Task: estimate the vdW-DF-cx result for Cr2AlC MAX phase in P63/mmc, No. 194.
Answer: spin magnetic moment of Cr 0.39 μB and spin magnetic moment of C 0.01 μB

Task: estimate the HSE06+D3 result for BaNiF4 (barium nickel fluoride) in Cmc21, No. 36.
Answer: spin magnetic moment of Ni 1.74 μB
As measured, it has an ordered moment of 1.96 μB (for Ni, 4.2 K, powder neutron diffraction).

Task: estimate the MS2 result for Ba3Sr2Ti5O15 (barium strontium titanium oxide) in C2/m, No. 12.
Answer: mean atomic volume 12.4 Å³/atom

Q: What does optB86b-vdW give for monoclinic ZnWO4?
A: The formation energy from the elements is -2.09 eV atom⁻¹.
When it is measured, the formation enthalpy is -1235 kJ/mol (298 K).

Q: What does HSE06+D3 give for NaLuS2 (sodium lutetium sulfide) in R-3m, No. 166?
A: The a is 3.839 Å and the unit-cell edge length c is 19.333 Å.
As measured, NaLuS2 (R-3m) has a = 3.887, c = 19.706 Å (293 K, diffraction).

Q: What does optB86b-vdW give for Zn3P2S8 in P-4n2?
A: The mean atomic volume is 21.1 Å³/atom.
As measured, it has a volume of 21.31 Å³/atom (diffraction).

Task: estimate the r²SCAN result for α-Pt2Si.
Answer: formation energy from the elements -0.77 eV atom⁻¹
Experimentally, it has a formation enthalpy of -213 kJ/mol (298 K).

Q: What does GGA-PBE give for powellite (CaMoO4)?
A: The orientation-averaged shear modulus G is 33.8 GPa, the orientation-averaged Young's modulus is 87.8 GPa, the Poisson's ratio of a randomly oriented polycrystal is 0.298, the elastic stiffness coefficient c11 is 129 GPa, the elastic stiffness coefficient c12 is 51.9 GPa and the elastic stiffness coefficient c13 is 46.0 GPa.
Measurements on it find a shear modulus of 40 GPa, a Young's modulus of 103 GPa, a Poisson's ratio of 0.29, a C11 of 144 GPa (powellite, single crystal, 298 K), a C12 of 64.8 GPa (single crystal, 293 K) and a C13 of 44.8 GPa (single crystal, 293 K).